Calculated properties

GeSnO3 (Amm2); PBEsol; mean electron effective mass 0.40 m_e
ordered InSe₀.₅S₀.₅ (R3m, No. 160); PET-OMat-S+D3(BJ) (machine-learned potential); elastic constant C44 11.12 GPa; Poisson's ratio (Hill average) 0.268
Sc₃InAl₂N₆ (P3m1, No. 156), pressurized to 8 GPa; PBEsol (remark: without LO-TO splitting); highest zone-center phonon frequency 727 cm-1
ordered W₀.₅Mo₀.₅N (P3m1, No. 156), under biaxial strain of -1% in the (0001) plane; PBE; lattice constant a 2.833 Å; lattice constant c 11.59 Å; density 12.70 g/cm³; mean distance to the nearest neighbour 2.158 Å; shortest distance from N to its first shell of neighbours 2.131 Å; longest distance from N to its first shell of neighbours 2.250 Å
Ir₃Co₅ (Fmm2, No. 42), -3.6% (100) biaxial strain, out-of-plane dimension fixed; PBEsol; density of states within about 0.2 eV of the Fermi level 1.127 states/eV per atom; spin polarisation near the Fermi level -0.24 %; largest spin moment on one atom 1.361 μB; mean in-plane stress, positive in tension -28.82 GPa
Co₃Pt₃Ni₂ (R3m, No. 160); r2SCAN; density of states within about 0.2 eV of the Fermi level 0.880 states/eV per atom; spin polarisation near the Fermi level -63.43 %; largest spin moment on one atom 2.156 μB
rock-salt RbBr (Fm-3m); RPBE; calculated smallest direct gap 4.266 eV; vs measured: band gap = 7.2 eV
CsLiCoF4 (P4/mmm); r2SCAN (remark: not the ground state; doubtful: it includes the strain energy of another functional's geometry); formation energy -2.52 eV/atom
W2Mo (P-3m1), +0.75% biaxial strain in the (0001) plane; AM05; density of states within about 0.2 eV of the Fermi level 0.494 states/eV per atom; mean Fermi velocity 7.842 10⁵ m/s
Ti₅CoSn₃ (P6₃/mcm, No. 193); PBE; formation energy -0.37 eV/atom
Ga3AlN4 (P-43m), +1% uniaxial strain along [111]; HSE06@PBE; calculated band gap 3.57 eV; vs measured: Al0.25Ga0.75N (alloy, amorphous): optical gap = 4.1 eV (film, from transmission cutoff near 300 nm, UV-visible transmission)
La₄Y₂O₉ (C2/m, No. 12), under biaxial strain of -1.5% in the (100) plane; MACE-MPA-0+D3(BJ) (machine-learned potential); volume 15.1 Å³/atom
ZrSnS₄, free-standing 2D crystal, in-plane uniaxial ε = +1.6%, ⊥ shortest lattice translation; rev-vdW-DF2 (remark: doubtful: the gap is so narrow that the bands may be crossed or inverted); calculated band gap 0.10 eV
AuInSi (I4mm); r²SCAN+rVV10 (remark: doubtful: it includes the strain energy of another functional's geometry); formation energy 0.27 eV/atom
VNiP (F4̄3m, No. 216), applied [001]–[110] shear of +2.4%; PBE; density of states within about 0.2 eV of the Fermi level 0.852 states/eV per atom; mean Fermi velocity 1.799 10⁵ m/s; spin polarisation near the Fermi level 57.76 %; largest spin moment on one atom 1.503 μB
Ni7AuIn4 (P2/m); r2SCAN; density of states within about 0.4 eV of the Fermi level 0.666 states/eV per atom
CuAlSi₂O₆ (C2/c, No. 15); PBE; volume 14.1 Å³/atom
ScInO₃ (R32, No. 155); PBEsol; lowest optical phonon at the zone centre (negative if imaginary) 155.8 cm⁻¹
tungsten disulphide (WS₂), free-standing 2D crystal, in-plane ε_xx = ε_yy = -2%; PBEsol; energy relative to the unstrained cell 14.37 meV/atom; mean in-plane stress, positive in tension -4.044 N/m
B1 strontium telluride, under biaxial strain of -0.8% in the (001) plane; MACE-MPA-0 (machine-learned potential); energy relative to the unstrained cell 1.376 meV/atom; mean in-plane stress, positive in tension -0.743 GPa
cubic SrF2 (Fm-3m), -1% biaxial strain in the (110) plane; PBEsol; static dielectric constant 6.9; vs measured: unstrained SrF2 (fluorite, Fm-3m): static permittivity = 6.4647 (298 K)
ordered In₀.₅Ga₀.₅N (R3̄m, No. 166), pressurized to 8 GPa; optB88-vdW; lowest optical phonon at the zone centre (negative if imaginary) 135.1 cm⁻¹
RuPt (P6̄m2, No. 187), +3% (112̄0) biaxial strain, out-of-plane dimension fixed; r2SCAN; density of states within about 0.2 eV of the Fermi level 1.503 states/eV per atom; mean Fermi velocity 3.402 10⁵ m/s; energy relative to the unstrained cell 50.73 meV/atom; mean in-plane stress, positive in tension 17.30 GPa
ordered In₁.₅Al₀.₅O₃ (R3, No. 146); HSE06@PBE; calculated smallest direct gap 3.422 eV
MoFeGa (I4mm, No. 107), +2.4% strain applied along the [001] axis; SevenNet-0 (machine-learned potential) (remark: doubtful: it relaxed to a cell whose proportions differ from the given one's by over 8%); volume 13.7 Å³/atom
Co₅Pd₂ (C2/m, No. 12), under biaxial strain of -1.5% in the (100) plane; PBEsol; volume 11.5 Å³/atom
Rh2Ni (P-3m1); PBEsol; Drude plasma energy (in the basal plane) 7.889 eV; Drude plasma energy (along c) 7.401 eV; resistivity times mean free path, ρλ (mean over directions) 3.977 10⁻¹⁶ Ω m²; resistivity times mean free path, ρλ (in the basal plane) 3.986 10⁻¹⁶ Ω m²; resistivity times mean free path, ρλ (along c) 3.958 10⁻¹⁶ Ω m²; Poisson's ratio (Hill average) 0.276
NiCdGa₄Bi₄ (C222, No. 21), pressurized to 4.5 GPa; PBEsol; volume 22.3 Å³/atom
anatase hafnia, under biaxial strain of -0.5% in the (001) plane; vdW-DF; mean electron effective mass 0.65 m_e
Mo2Ru2CP3 (P3m1); PET-MAD-S 1.6 (machine-learned potential); shear modulus (Hill average) 110.9 GPa; Young's modulus (Hill average) 286.0 GPa; elastic constant C11 310.3 GPa; elastic constant C12 153.4 GPa; elastic constant C13 174.5 GPa; elastic constant C33 451.1 GPa
BWO (Bi₂WO₆) (Cmce, No. 64); PBEsol (remark: doubtful); mean electron effective mass 0.32 m_e
Lu₂GaScO₆ (P6̄m2, No. 187), +1.5% strain applied along the [11̄00] axis; LDA; mean electron effective mass 0.85 m_e